1. SrIn2O4 (Pnma), -2% biaxial strain in the (010) plane: PET-MAD-S 1.6+D3(BJ) (machine-learned potential) volume 12.8 A^3/atom; vs measured: unstrained SrIn2O4 (Pnma): volume 13.10 Å³/atom (diffraction)